When ordered Ge0.5Si0.5O2 [C2] is calculated with PBE+D3(BJ), the cell volume per atom is 15.3 Å³/atom. When ScSbSe2Te [R3m] is calculated with SevenNet-l3i5+D3(BJ) (machine-learned potential) (remark: without LO-TO splitting), the ω_max(Γ) is 238 cm⁻¹. We ran PBE+D3 on β-Na3PS4(001) (film 6.9 angstroms in thickness) and found that its EA is 3.45 eV. When Cs2KRbS6 [Cm] is calculated with PBE, the calculated bandgap is 1.37 eV. When ordered In0.5Ga0.5N(11-20) [P3m1] (film 8.4 angstroms in thickness) is calculated with PBEsol, the nearest-neighbor distance averaged over all atoms is 1.958 angstrom, the z_max − z_min of the slab's atomic positions is 7.058 angstrom and the minimum interatomic distance is 1.849 angstrom. We ran PBEsol on a neutral vacancy on the Si sublattice in zinc-blende SiC (cell size N_atoms = 32) and found that its net spin magnetization integrated over the cell is 2 μB and its largest local spin magnetic moment μ_spin is 0.212 μB. We ran r2SCAN on a neutral vacancy on the Ti sublattice (site 1 of 3) in Ti5NbRu6 [I4/mmm] (cell size N_atoms = 24) (remark: doubtful) and found that its density of states within about 0.4 eV of the Fermi energy is 0.323 states/eV per atom. We ran PBE+D3 on a neutral Na interstitial in Na2Cd3S4 [P-43m] (36-atom cell, from the pure elements) (remark: doubtful: it includes the strain energy of another functional's geometry) and found that its E_f is -0.30 eV. When the (100) surface of PdNiGeSi [Pmn21] (5.2 Å film) is calculated with PBE, the density of states within about 0.2 eV of the Fermi energy is 0.421 states/eV per atom. When rutile-type WO2(001) (film 6.8 angstroms in thickness) is calculated with WC (remark: doubtful: it includes the strain energy of another functional's geometry), the specific surface energy is 1.83 J m⁻². We ran PBEsol on a neutral Ba antisite on the K site (next to 3 Ba, 7 K and 4 Rb) in Rb2K3Ba3 [Pmma] (cell size N_atoms = 32) and found that its average outward relaxation of the first-neighbor shell around the defect is -0.009 angstrom and its maximum host-atom displacement Δr_max is 0.672 angstrom. When the (11-20) surface of InGa2AlSb4 [P3m1] (4.4 Å film) is calculated with PBEsol, the valence band maximum below the vacuum level is 5.16 eV. We ran PBEsol on the (001) surface of B20 RuGe [P213] (7.2 Å film) and found that its nearest-neighbor distance averaged over all atoms is 2.465 angstrom, its z_max − z_min of the slab's atomic positions is 5.730 angstrom and its minimum interatomic distance is 2.458 angstrom. When Cu2SnS3 [Cc] is calculated with PBEsol, the length of lattice vector a is 6.594 angstrom, the unit cell dimension b is 11.41 angstrom, the lattice parameter c is 6.618 angstrom, the density is 4.843 g/cm³, the nearest-neighbor distance averaged over all atoms is 2.294 angstrom and the lattice angle β of the conventional cell is 109.7 °. As measured, Cu2SnS3 (Cc) has a = 6.653, b = 11.537, c = 6.665 Å (single crystal, single-crystal X-ray diffraction, on the paper's own axes) and a density of 4.708 g/cm³ (monoclinic, X-ray density). We ran LDA on tetragonal LaC2 and found that its E_form is -0.04 eV/atom. When it is measured, the formation enthalpy is -17 kcal/mol (298 K). We ran PBEsol+D3(BJ) on Sn2GeSi7C2 [Cm] (remark: doubtful: it includes the strain energy of another functional's geometry) and found that its E_form is 0.31 eV/atom. When Li2CaSi [P4/mmm] is calculated with SevenNet-l3i5 (machine-learned potential), the stiffness matrix element C44 is 13.52 GPa and the isotropic Poisson ratio (VRH) is 0.357. We ran SevenNet-l3i5+D3(BJ) (machine-learned potential) on a two-dimensional structure of InTe [R3m] (2L) and found that its cleavage energy is 0.28 J m⁻². We ran LDA on HfO2(100) [P42/nmc] (film 7.2 angstroms in thickness) (remark: doubtful: it includes the strain energy of another functional's geometry) and found that its specific surface energy is 1.63 J m⁻². We ran MACE-MPA-0 (machine-learned potential) on AgCu2Al3O6 [C2/m] and found that its cell volume per atom is 10.7 Å³/atom. When the (010) surface of AuCuSn8 [C222] (17.4 Å film) is calculated with r2SCAN (remark: doubtful), the density of states within about 0.2 eV of the Fermi energy is 0.453 states/eV per atom. We ran GFN1-xTB (tight binding) on a neutral vacancy on the Se sublattice (next to 3 W) in NbWSe4 [P-6m2] (cell size N_atoms = 24) and found that its density of states within about 0.4 eV of the Fermi energy is 0.597 states/eV per atom. We ran LDA on tetragonal BaO2 [I4/mmm] and found that its calculated bandgap is 2.12 eV. We ran PBEsol on K3TaNb2O9 [Cm] and found that its calculated widest gap in the density of states around EF is 1.985 eV and its calculated ε(lowest unoccupied) − ε(highest occupied) is 1.985 eV. When a thin (111)-oriented layer of La2MnGa6 (ca. 10 Å thick, in the ordered crystal's own setting) is calculated with PBEsol, the magnetic moment is 0.22 μB/atom. When Ca substituting for Na in NaFeO2 [C2/m] (1 in 8) is calculated with PBE (remark: doubtful: the moment doesn't fit the electron count, so bands are partly filled on this k-mesh), the net spin magnetization integrated over the cell is 0.520 μB and the largest local spin magnetic moment μ_spin is 3.818 μB. We ran PBEsol on a neutral vacancy on the Ta sublattice in TaWSi4 [C2/m] (36-atom supercell, referenced to the pure elements) (remark: doubtful: it includes the strain energy of another functional's geometry) and found that its E_f is 4.39 eV. We ran r²SCAN+rVV10 on Al-site Zr in In2GaAlO6 [R3] (1/4 substitution) and found that its calculated widest gap in the density of states around EF is 2.724 eV and its calculated ε(lowest unoccupied) − ε(highest occupied) is 0.000 eV. We ran CHGNet 0.3.0 (machine-learned potential) on face-centered tetragonal In(001) (film 13.7 angstroms in thickness) and found that its specific surface energy is 0.11 J m⁻². In experiments on In (I4/mmm), the mean surface energy is 0.63 J/m² (generally measured just below melting point). We ran PBEsol on inverse Heusler Mn2CoAl(110) (film 6.0 angstroms in thickness) (remark: doubtful) and found that its nearest-neighbor distance averaged over all atoms is 2.382 angstrom, its z_max − z_min of the slab's atomic positions is 4.453 angstrom and its minimum interatomic distance is 2.274 angstrom. We ran PBE on ordered AlP0.5As0.5(11-20) [R-3m] (film 9.1 angstroms in thickness) and found that its nearest-neighbor distance averaged over all atoms is 2.493 angstrom, its z_max − z_min of the slab's atomic positions is 7.504 angstrom and its minimum interatomic distance is 2.439 angstrom. We ran PBE on Ag-site Pt in Ta2AgAl5 [P4/mmm] (1/4 substitution) and found that its substitution energy E_sub is -2.09 eV.